DFT results

When ReSTe in F-43m is calculated with PET-OMat-S (machine-learned potential), the E_form is -0.41 eV per atom. We ran WC on β-lithium gallium oxide (remark: doubtful: it includes the strain energy of another functional's geometry) and found that its E_form is -1.98 eV per atom. When K2AgBi in Cmcm is calculated with DFT-PBE, the E_form is -0.34 eV per atom. When cotunnite-type CaH2 in Pnma is calculated with AM05 (remark: doubtful: it includes the strain energy of another functional's geometry), the E_form is -0.54 eV per atom. Experiment gives it a formation enthalpy of -45.1 kcal/mol (orthorhombic, C29 type). When Mg2N4SiSn in Pc is calculated with PET-OMat-S+D3(BJ) (machine-learned potential), the E_form is -0.86 eV per atom. We ran DFT-PBE on Ga2TeS2 in P1 and found that its E_form is -0.53 eV per atom. We ran MACE-MPA-0+D3(BJ) (machine-learned potential) on an isolated sheet of Br3Cd3Cl5Hg in Cm (1L) and found that its E_form is -1.05 eV per atom. When Mg2Ge2As3P in C2 is calculated with SevenNet-0 (machine-learned potential), the E_form is -0.30 eV per atom. When Ba3Cl4F4Sr in I4mm is calculated with DFT-PBE, the E_form is -3.28 eV per atom. When CGe2Si3 in P3m1 is calculated with PET-OMat-S (machine-learned potential), the E_form is 0.32 eV per atom. We ran DFT-PBE on TaNbGa6 in C2/m and found that its E_form is -0.25 eV per atom. When CrNbO4 (chromium niobate) in I-4m2 is calculated with DFT (LDA) (remark: doubtful: it includes the strain energy of another functional's geometry), the E_form is -2.60 eV per atom. When Al2CoCu in P4/mmm is calculated with DFT-PBE (remark: doubtful: it includes the strain energy of another functional's geometry), the E_form is -0.41 eV per atom. When Sb4Se3Te3 in P2/m is calculated with DFT (LDA), the E_form is -0.17 eV per atom. When Al3Ga2InN6 in P31m is calculated with DFT-r2SCAN, the E_form is -1.01 eV per atom. We ran DFT (LDA) on Nb3TiZr2 in P-6m2 (remark: doubtful: it includes the strain energy of another functional's geometry) and found that its E_form is 0.22 eV per atom. When As4CdSeTl4 in R3m is calculated with MACE-MPA-0+D3(BJ) (machine-learned potential), the E_form is 0.04 eV per atom. We ran DFT-PBEsol on TiTaO4 in P21/c (remark: doubtful: it includes the strain energy of another functional's geometry) and found that its E_form is -2.99 eV per atom. When AuIn2 in Fm-3m is calculated with DFT-PBEsol, the E_form is -0.25 eV per atom. In experiments on AuIn2 (Fm-3m), the formation enthalpy is -18 kcal/mol (298.15 K). We ran SCAN on CsI3 (cesium triiodide) in Pnma (remark: doubtful: it includes the strain energy of another functional's geometry) and found that its E_form is -1.15 eV per atom. As measured, it has a formation enthalpy of -361 kJ/mol (orthorhombic). When CdIn2S4 (cadmium indium sulfide) in I-4 is calculated with DFT-r2SCAN, the E_form is -0.77 eV per atom. We ran DFT-PBEsol on SrMnO3 (strontium manganite) in P63/mmc (remark: not the ground state) and found that its E_form is -2.32 eV per atom. When NaLi4ReO6 in C2 is calculated with DFT-PBEsol, the E_form is -1.95 eV per atom. When InTe in P63/mmc is calculated with PBE+D3 (remark: doubtful: it includes the strain energy of another functional's geometry), the E_form is -0.34 eV per atom. In the lab, InTe (I4/mcm) shows a formation enthalpy of -71.2 kJ/mol (298.15 K, direct synthesis in a calorimetric bomb). When YNbO4 (yttrium niobate) in P21 is calculated with DFT-r2SCAN, the E_form is -3.37 eV per atom. When InGa7Se8 in Pm is calculated with PET-MAD-S 1.6+D3(BJ) (machine-learned potential), the E_form is -0.68 eV per atom. When Ba2LaO6Ta in C2/m is calculated with SevenNet-0 (machine-learned potential), the E_form is -3.14 eV per atom. When an isolated sheet of Bi2Sb4Te9 in C2/m (1L) is calculated with PBE+D3(BJ), the E_form is -0.07 eV per atom. We ran WC on Al2AsP in Pmc21 (remark: doubtful: it includes the strain energy of another functional's geometry) and found that its E_form is -0.52 eV per atom. We ran SevenNet-0 (machine-learned potential) on alpha-SnO in P4/nmm (remark: doubtful: it includes the strain energy of another functional's geometry) and found that its E_form is -1.31 eV per atom. Experimentally, it has a formation enthalpy of -280.71 kJ/mol (tetragonal, 298 K). When Pb2SSe in R-3m is calculated with rev-vdW-DF2, the E_form is -0.64 eV per atom. When an isolated sheet of PbSe3Sn in R3m (1L) is calculated with rev-vdW-DF2, the E_form is -0.30 eV per atom.